In the lab, ZnO (P63mc) shows a band gap of 3.3 eV (hexagonal). At the HSE06 level, wurtzite ZnO shows a calculated largest energy gap near the Fermi level of 2.514 eV and a calculated HOMO-LUMO energy gap ΔE<sub>HL</sub> of 2.514 eV.

According to RS-DDH, a neutral P-on-Al antisite (next to 4 P) in Al5NP4 [I-4] (30-atom cell) (remark: doubtful: the moment doesn't fit the electron count, so bands are partly filled on this k-mesh) has a calculated largest energy gap near the Fermi level of 1.713 eV, a calculated HOMO-LUMO energy gap ΔE<sub>HL</sub> of 0.000 eV, a M<sub>tot</sub> per cell of 0.746 Bohr magnetons and a largest local magnetic moment (spin contribution) of 0.073 Bohr magnetons.

At the DD-RSH-CAM level, a substitutional N impurity at the O site in rhombohedral RbGdO<sub>2</sub> [R-3m] (site fraction 1/14) (remark: doubtful) shows a calculated largest energy gap near the Fermi level of 3.767 eV.

According to HSE06@PBE, a neutral vacancy on the Se sublattice (site 1 of 4) in trigonal Cd<sub>3</sub>SSe<sub>2</sub> [P3m1] (supercell of 36 atoms) has a calculated largest energy gap near the Fermi level of 1.677 eV and a calculated HOMO-LUMO energy gap ΔE<sub>HL</sub> of 1.677 eV.

At the HSE06 level, a substitutional W impurity at the Bi site in hexagonal Bi<sub>2</sub>Ge<sub>3</sub>O<sub>9</sub> [P6<sub>3</sub>/m] (site fraction 1/4) shows a calculated largest energy gap near the Fermi level of 2.054 eV, a calculated HOMO-LUMO energy gap ΔE<sub>HL</sub> of 2.027 eV and a M<sub>tot</sub> per cell of 3 Bohr magnetons.

According to r2SCAN+D3(BJ), orthorhombic LiBC<sub>2</sub>O<sub>4</sub>F<sub>2</sub> [Cmcm] has a calculated largest energy gap near the Fermi level of 4.323 eV and a calculated HOMO-LUMO energy gap ΔE<sub>HL</sub> of 4.323 eV.

According to HISS+SOC, a neutral O vacancy (site 1 of 3) in Ag6Mo2O7F3Cl [P3m1] (38-atom cell) has a calculated largest energy gap near the Fermi level of 3.251 eV and a calculated HOMO-LUMO energy gap ΔE<sub>HL</sub> of 3.251 eV.

According to DD-RSH-CAM, K2SiAs2 [Ibam] has a calculated largest energy gap near the Fermi level of 2.115 eV and a calculated HOMO-LUMO energy gap ΔE<sub>HL</sub> of 2.115 eV.

At the RS-DDH level, a neutral vacancy on the S sublattice in tetragonal Ba<sub>3</sub>InS<sub>4</sub>Cl [I4/mcm] (supercell of 36 atoms) shows a calculated largest energy gap near the Fermi level of 3.378 eV and a calculated HOMO-LUMO energy gap ΔE<sub>HL</sub> of 3.378 eV.

According to optPBE-vdW, a substitutional Ge impurity at the Si site (site 5 of 5) in orthorhombic ordered Sn<sub>0.125</sub>Si<sub>0.875</sub>C [Pmm2] (14.3% Ge-doped) has a calculated largest energy gap near the Fermi level of 1.271 eV and a calculated HOMO-LUMO energy gap ΔE<sub>HL</sub> of 1.271 eV.

According to revPBE0, Cu2ZnGeTe4 [I-4] (remark: doubtful) has a calculated largest energy gap near the Fermi level of 1.365 eV.

According to r²SCAN, Se substituting for S in Cd3STe2 [P3m1] (1 in 4) has a calculated largest energy gap near the Fermi level of 0.619 eV and a calculated HOMO-LUMO energy gap ΔE<sub>HL</sub> of 0.619 eV.

As measured, undoped CsPbCO3F (P-6m2) has a band gap of 4.15 eV. According to HSE06, a substitutional Ge impurity at the C site in hexagonal CsPbCO<sub>3</sub>F [P-6m2] (site fraction 1/6) (remark: doubtful: the cell's symmetry or starting geometry may have kept it from a lower structure) has a calculated largest energy gap near the Fermi level of 4.757 eV and a calculated HOMO-LUMO energy gap ΔE<sub>HL</sub> of 4.757 eV.

According to B3LYP, S substituting for F in SrPdF6 [R-3m] (1 in 24) has a calculated largest energy gap near the Fermi level of 2.598 eV, a calculated HOMO-LUMO energy gap ΔE<sub>HL</sub> of 2.598 eV, a M<sub>tot</sub> per cell of 1 Bohr magnetons and a largest local magnetic moment (spin contribution) of 0.645 Bohr magnetons.

According to HSE06, a neutral vacancy on the Cd sublattice (site 2 of 2) in monoclinic MgCd<sub>2</sub>Zn<sub>4</sub>O<sub>7</sub> [Cm] (supercell of 42 atoms) has a calculated largest energy gap near the Fermi level of 2.211 eV, a calculated HOMO-LUMO energy gap ΔE<sub>HL</sub> of 0.000 eV, a M<sub>tot</sub> per cell of 2 Bohr magnetons and a largest local magnetic moment (spin contribution) of 0.128 Bohr magnetons.

At the rVV10 level, a neutral vacancy on the Sb sublattice (site 1 of 3) in monoclinic ScSb<sub>3</sub>Se<sub>6</sub> [Cm] (supercell of 30 atoms) (remark: doubtful: the moment doesn't fit the electron count, so bands are partly filled on this k-mesh) shows a calculated largest energy gap near the Fermi level of 0.467 eV and a calculated HOMO-LUMO energy gap ΔE<sub>HL</sub> of 0.000 eV.

According to HSE06, orthorhombic ordered Mg<sub>0.4</sub>Cd<sub>0.6</sub>S<sub>0.2</sub>Se<sub>0.8</sub> [Imm2] has a calculated largest energy gap near the Fermi level of 2.309 eV and a calculated HOMO-LUMO energy gap ΔE<sub>HL</sub> of 2.309 eV.

At the HSE06 level, a substitutional Cu impurity at the Ag site in tetragonal MgAg<sub>2</sub>SiSe<sub>4</sub> [I-42m] (10% Cu-doped) shows a calculated largest energy gap near the Fermi level of 1.830 eV and a calculated HOMO-LUMO energy gap ΔE<sub>HL</sub> of 1.830 eV.

According to r2SCANh, Cd4SSe2Te [Amm2] has a calculated largest energy gap near the Fermi level of 1.135 eV and a calculated HOMO-LUMO energy gap ΔE<sub>HL</sub> of 1.135 eV.

Experimentally, CdGa2O4 (Fd-3m) has a band gap of 3.5 eV (powder, diffuse reflectance). At the PBEsol level, orthorhombic CdGa<sub>2</sub>O<sub>4</sub> [Ama2] shows a calculated largest energy gap near the Fermi level of 1.018 eV and a calculated HOMO-LUMO energy gap ΔE<sub>HL</sub> of 1.018 eV.

Experimentally, undoped In2O3 (Ia-3) has an optical gap of 3.7 eV (roughly, the onset of strong absorption, above a weak onset, at an unstated temperature). According to SCAN+rVV10, Ag substituting for In (site 1 of 2) in bixbyite In2O3 [Ia-3] (1 in 16) has a calculated largest energy gap near the Fermi level of 1.046 eV and a calculated HOMO-LUMO energy gap ΔE<sub>HL</sub> of 1.046 eV.

According to HSE06, K substituting for Sr in SrLa2SnO6 [R-3] (1 in 4) has a calculated largest energy gap near the Fermi level of 5.337 eV and a calculated HOMO-LUMO energy gap ΔE<sub>HL</sub> of 0.000 eV.

According to r²SCAN, a substitutional Te impurity at the I site (next to 3 K, 2 Na and 1 Tl) in monoclinic K<sub>2</sub>NaTlI<sub>4</sub> [P2/m] (site fraction 1/16) has a calculated largest energy gap near the Fermi level of 2.736 eV and a calculated HOMO-LUMO energy gap ΔE<sub>HL</sub> of 0.723 eV.

At the HSEsol level, a neutral vacancy on the O sublattice (site 1 of 4) in triclinic NiAsO<sub>2</sub> [P1] (supercell of 32 atoms) (remark: not the ground state; doubtful) shows a calculated largest energy gap near the Fermi level of 1.052 eV, a calculated HOMO-LUMO energy gap ΔE<sub>HL</sub> of 1.052 eV, a M<sub>tot</sub> per cell of 6 Bohr magnetons and a largest local magnetic moment (spin contribution) of 1.702 Bohr magnetons.